Formula  Space group  Theory  Result  experiment
Pb2YUO8  Cmmm  r2SCAN  Fermi-level DOS including spin-orbit effects 0.19 per eV per atom  -
ZnInAlS4  I-4  r2SCAN  bulk modulus 45 GPa  -
Rb3U2NpO9  P-3m1  r2SCAN shifted to the HSE06 gap  ordinary index n_o at 589 nm (E ⊥ c) 2.05; refractive index for 589 nm light polarised parallel to the c-axis 2.04  -
ScHfNiSi2  C2/m  r2SCAN  single-crystal elastic constant C11 277 GPa; single-crystal elastic constant C12 97.3 GPa; single-crystal elastic constant C13 85.2 GPa; single-crystal elastic constant C22 260 GPa; single-crystal elastic constant C23 95.9 GPa; single-crystal elastic constant C33 263 GPa  -
LaMg2InGe  I4mm  r2SCAN  interband ε_2 at 3 eV 14; interband ε_2 at 5 eV 7.9  -
La3Pt4Zn7  C2/m  r2SCAN  absorption cross section per unit volume of a small sphere in water from 400 to 700 nm 20 μm²/μm³; absorption cross section per unit volume of a small sphere in water from 700 to 1350 nm 4.7 μm²/μm³  -
hexagonal FeGe  P6/mmm  HSE06  calculated energy band gap 0.0 eV  band gap = 0 eV (hexagonal kagome (CoSn type), metallic, no gap)
HfSiSe  P4/nmm  r2SCAN  Hf 5d projected DOS at the Fermi level (states/eV per Hf atom) 0.28; Si 3p projected DOS at the Fermi level (states/eV per Si atom) 0.11; Se 4p projected DOS at the Fermi level (states/eV per Se atom) 0.069  -
CaLa2Co  R3m  r2SCAN  D_calc 4.53 g/cm³  -
La2RhPdGe4  Amm2  r2SCAN  real part of the dielectric function at 633 nm 0.86; ε″(633 nm) 13  -
Nb14FeIr  P4/mmm  r2SCAN  mean net atomic charge of Nb from Bader analysis 0.19 e; mean net atomic charge of Fe from Bader analysis -0.70 e; mean net atomic charge of Ir from Bader analysis -1.95 e  -
SnGe2As3  C2/m  r2SCAN + spin-orbit coupling  valence-band spin splitting Δ_v 0.00 meV; valence-band spin-splitting strength α_v 0.00 eV Å; spin splitting of the conduction band 0.00 meV; conduction-band spin-splitting constant α 0.00 eV Å  -
SrBiCr2O6  P1  r2SCAN+U  net spin moment 0.0 μ_B/atom  -
CoRh2TiO6  R3  r2SCAN+U  bulk modulus 223 GPa  -
Mg4Rh3  I4/mmm  r2SCAN  calculated energy band gap 0.0 eV  -
Rb2KCrI6  R-3  r2SCAN+U+rVV10  electron occupation of the 4p subshell per rubidium atom 6.0; Rb 4p-band center vs. VBM (occupied states) -10.00 eV; electron occupation of the 3p subshell per potassium atom 6.0; K 3p-band center vs. VBM (occupied states) -13.00 eV; electron occupation of the 3d subshell per chromium atom 4.6; Cr 3d-band center vs. VBM (occupied states) -2.20 eV  -
Sn4BiSbTe2  P2/m  r2SCAN+rVV10  reflectivity (450 nm) 81 %; reflectivity (550 nm) 78 %; reflectivity (633 nm) 73 %; reflectivity (650 nm) 73 %  -
cotunnite-type CaH2  Pnma  r2SCAN  average atomic basin volume of calcium from Bader analysis 13.3 Å³; average atomic basin volume of hydrogen from Bader analysis 11.1 Å³  -
FrMn2P6O18  C2/m  r2SCAN+U  shortest P–O bond length 1.49 angstrom; shortest Mn–O bond length 2.02 angstrom; shortest Fr–O bond length 3.39 angstrom  -
Sr2MgIrO6  I4/m  r2SCAN  mean net atomic charge of Sr from Bader analysis 1.64 e; mean net atomic charge of Mg from Bader analysis 1.77 e; mean net atomic charge of Ir from Bader analysis 2.28 e; mean net atomic charge of O from Bader analysis -1.22 e  -
Sc2Au2Ga  P4/mbm  r2SCAN  single-crystal elastic constant C11 138 GPa; single-crystal elastic constant C12 92.4 GPa; single-crystal elastic constant C13 92.8 GPa; single-crystal elastic constant C33 126 GPa; single-crystal elastic constant C44 57.2 GPa; single-crystal elastic constant C66 45.9 GPa  -
ScInW2O8  P-3m1  r2SCAN+U  bulk modulus 38 GPa  -
V3O5F  P2/m  r2SCAN+U  CBM effective mass 3.50 m0  -
RhGaGe  Ima2  r2SCAN  reflectivity (450 nm) 48 %; reflectivity (550 nm) 57 %; reflectivity (633 nm) 62 %; reflectivity (650 nm) 63 %  -